MgZnO2 (Cm), +2% biaxial strain in the (010) plane by DFT (PBEsol) → average electron effective mass 0.26 m₀
ordered MoS0.5Se1.5, freestanding sheet, +0.8% uniaxial strain along a shortest lattice vector by HSE06@PBE (remark: doubtful) → electron affinity (EA) 3.31 eV
CaLaTi2O6 (Fm-3m), at 3 GPa by DFT (r2SCAN) → volume per atom 11.6 Å³/atom
zinc-blende SZn (F-43m) by GW (G0W0@PBE) → calculated direct gap E_g,dir 3.257 eV; vs experimental value: band gap = 3.6 eV (sphalerite)
KCuZrS3 (Cmcm), -1% biaxial strain in the (100) plane by DFT (PBE) → calculated direct gap E_g,dir 0.689 eV; vs experimental value: unstrained KCuZrS3 (Cmcm): band gap = 1.4 eV (powder, diffuse reflectance)
AgSn3 (Pm-3m) by DFT (PBE) (remark: doubtful) → D(E) averaged from about 0.2 eV below to about 0.2 eV above E_F 0.386 states/eV per atom
MoN5Ti4 (R-3m), +2% biaxial strain in the (0001) plane by DFT (PBE) (remark: doubtful) → energy relative to the unstrained structure 11.79 meV/atom
NbMoS3Se (P3m1) by PBE+D3(BJ) → ρ 5.419 g/cm3, mean nearest-neighbor separation 2.455 angstrom, a 3.253 angstrom, lattice parameter c 12.17 angstrom, ⟨d⟩ from the Nb site to its 6 NNs 2.509 angstrom
ordered W0.25Mo0.75Te2 (Pmm2) by optB88-vdW → calculated direct gap E_g,dir 0.839 eV
ordered SnS0.5Se0.5 (R-3m), at 0.5 GPa by DFT (PBE) (remark: without LO-TO splitting) → top zone-centre optical mode 180 cm⁻¹
LiPt4Au2Cd (Pmmm), +1.2% biaxial strain in the (001) plane by DFT (LDA) → longest Pt bond length in the first coordination shell 2.861 angstrom, lattice strain perpendicular to the (001) planes -1.657 %
MnTe (P63/mmc), +1.5% biaxial strain in the (11-20) plane by DFT (PBEsol) (remark: doubtful) → D(E) averaged from about 0.2 eV below to about 0.2 eV above E_F 0.304 states/eV per atom
cubic perovskite BaO3Ti, +1.5% uniaxial strain along [110], other dimensions held by DFT (PBEsol) → energy relative to the unstrained structure 2.631 meV/atom, uniaxial normal stress (compression negative) 4.869 GPa
GaLi3 (Fm-3m) by DFT (LDA) → calculated band gap 0.00 eV
IPPbSr (Pmm2) by PBE+D3 → volume per atom 44.3 Å³/atom
AsInNi6 (P4/mmm), +1.2% biaxial strain in the (100) plane by MACE-MPA-0 (machine-learned potential) → energy relative to the unstrained structure 2.175 meV/atom, direction-averaged in-plane stress σ_ip (positive for tension) 2.267 GPa
MgSe3Zn2 (Immm) by MACE-MPA-0 (machine-learned potential) → volume per atom 19.8 Å³/atom
cubic AlLaO3 (Pm-3m), +2% biaxial strain in the (001) plane by hybrid DFT (HSE06) → calculated band gap 4.45 eV; vs experimental value: unstrained AlLaO3 (perovskite): band gap = 5.6 eV (d-state bandgap)
Li4SrSe2I2 (P4/mmm), +2% uniaxial strain along [110] by PET-OMAD-S (machine-learned potential) → energy relative to the unstrained structure 1.403 meV/atom, uniaxial normal stress (compression negative) 0.843 GPa
ordered AlP0.5As0.5 (P3m1), +1% uniaxial strain along [11-20] by PET-OMat-S (machine-learned potential) → energy relative to the unstrained structure 0.738 meV/atom, uniaxial normal stress (compression negative) 1.081 GPa
CGe (R-3m), at 1.5 GPa by PBE+D3(BJ) → a 3.221 angstrom, ρ 4.749 g/cm3, mean nearest-neighbor separation 1.860 angstrom, shortest Ge–neighbor distance in the first coordination shell 1.860 angstrom, longest Ge bond length in the first coordination shell 1.860 angstrom, ΔV/V_0 -4.478 %
BaLaAl2Ge2 (Pmm2) by PET-MAD-S 1.6 (machine-learned potential) → volume per atom 25.8 Å³/atom
HfMn2O6Ti (R3) by mBJ → largest local magnetic moment (spin contribution) 4.561 μ_B
α-PbO2-type O2Sn, -2.25% uniaxial strain along [100], other dimensions held by DFT (PBEsol) → energy relative to the unstrained structure 4.915 meV/atom, uniaxial normal stress (compression negative) -5.881 GPa